First-principles data

Ca$_2$NiSi$_3$ (space group P6/mmm); DFT (r2SCAN); G: 53 GPa; E: 128 GPa
CaLu$_2$ZrTe$_6$ (space group Fdd2); r2SCAN+rVV10; G: 24 GPa; E: 59 GPa
zirconium nickel stannide half-Heusler; DFT (r2SCAN); G: 81 GPa; E: 202 GPa; vs experimental value: shear modulus 85 GPa (half-Heusler, isotropic polycrystal, printed as c44, RUS), Young's modulus 241.1 GPa (half-Heusler, polycrystal, nanoindentation)
In$_2$TiO$_5$ (indium titanate) (space group Cmcm); r2SCAN+rVV10; G: 54 GPa; E: 147 GPa
alpha-tungsten monoboride (space group I4$_1$/amd); DFT (r2SCAN); G: 221 GPa; E: 551 GPa; vs experimental value: WB (β, orthorhombic Bf CrB-type, Cmcm): Young's modulus 608 GPa
Sn2PdCdO6 (space group Cmmm, No. 65); r2SCAN+rVV10; G: 65 GPa; E: 174 GPa
Ti20V3O48 (space group Cm); r2SCAN+U; G: 99 GPa; E: 254 GPa
Zr$_3$Tl$_2$C$_2$ (space group P$\bar{3}$m1); DFT (r2SCAN); G: 55 GPa; E: 142 GPa
PbTi(PO$_4$)$_2$ (space group C2/c); DFT (r2SCAN); G: 43 GPa; E: 104 GPa
Zr$_2$Re$_7$N$_{14}$ (space group C222$_1$); DFT (r2SCAN); G: 138 GPa; E: 345 GPa
FeB-type TiSi (space group Pnma); DFT (r2SCAN); G: 106 GPa; E: 259 GPa; vs experimental value: Young's modulus 255 GPa (polycrystal, nanoindentation at 50 mN)
Hf$_2$RuAu (space group P4/nmm); DFT (r2SCAN); G: 69 GPa; E: 183 GPa
LuMgAlO$_4$ (space group Pnma); DFT (r2SCAN); G: 113 GPa; E: 283 GPa
Cd$_2$PI (space group Pna2$_1$); DFT (r2SCAN); G: 11 GPa; E: 30 GPa
CrGa$_4$ (space group Im$\bar{3}$m); DFT (r2SCAN); G: 74 GPa; E: 178 GPa
pyrochroite manganese dihydroxide (space group P$\bar{3}$m1); r2SCAN+U+rVV10; G: 33 GPa; E: 83 GPa
luzonite Cu$_3$AsS$_4$; DFT (r2SCAN); G: 36 GPa; E: 93 GPa; vs experimental value: Cu3AsS4 (phase not stated): shear modulus 47.5 GPa (298 K, ultrasound), Young's modulus 132 GPa (298 K)
Cs$_3$BAs$_2$ (space group C2/c); r2SCAN+rVV10; G: 7 GPa; E: 18 GPa
perovskite-type YRh$_3$B (space group Pm$\bar{3}$m); DFT (r2SCAN); G: 93 GPa; E: 240 GPa
BaLa3Cu2N4 (space group Amm2); DFT (r2SCAN); G: 47 GPa; E: 122 GPa
CsCuS (space group Pnma); r2SCAN+rVV10; G: 13 GPa; E: 35 GPa
HfMo2 (space group Fd-3m); DFT (r2SCAN); G: 71 GPa; E: 192 GPa
MgGa$_3$SnP$_5$ (space group P1); DFT (r2SCAN); G: 43 GPa; E: 108 GPa
Nb$_6$Hg$_2$Zn (space group I4/mmm); r2SCAN+rVV10; G: 49 GPa; E: 131 GPa